First-principles data

Q: What does SevenNet-0 (machine-learned potential) give for Al4As3Sb in R3m (at 2 GPa) (remark: without LO-TO splitting)?
A: The highest Γ-point phonon frequency is 346 cm-1.

Q: What does WC give for fcc nickel (+0.75% (001) biaxial strain)?
A: The D(E) averaged from about 0.2 eV below to about 0.2 eV above EF is 1.712 states/eV per atom, the mean Fermi velocity ⟨vF⟩ is 2.795 10⁵ m/s, the spin polarization P close to the Fermi level is -79.31 % and the maximum spin magnetic moment on a single atom is 0.689 μ_B.
As measured, unstrained Ni (Fm-3m) has an ordered moment of 0.62 μB (for Ni, neutron scattering).

Q: What does PET-MAD-S 1.6 (machine-learned potential) give for a two-dimensional (2D) nanosheet of boron nitride (strained +1% along both in-plane axes)?
A: The lowest q = 0 optical phonon frequency ν_opt (minus sign if imaginary) is 702.7 cm-1.

Q: What does GGA-PBEsol give for tellurium in Pmma?
A: The volume is 31 Å^3/atom.
In the lab, Te (P3121) shows a volume of 34.00 Å³/atom (diffraction).

Task: estimate the GGA-PBE result for carbon dioxide in R32.
Answer: formation energy per atom -0.8 eV per atom

Q: What does LDA give for rocksalt sodium iodide?
A: The mean clamped-ion dielectric constant is 3.640, the directionally averaged long-wavelength refractive index is 1.908 and the optical birefringence (extraordinary minus ordinary) is 0.000.
Experimentally, it has an electronic permittivity of 2.91 (NaCl structure, square of refractive index) and a refractive index of 1.85 (single crystal).

Q: What does GGA-PBEsol give for InAlO3 in I4/mcm (remark: doubtful)?
A: The mh* (harmonic average over directions) is 2.307 m₀.

Task: estimate the PBE+U result for Tm2GdMn6Ge6 in I4/mmm.
Answer: lattice parameter a 3.930 Å and lattice constant c 32.49 Å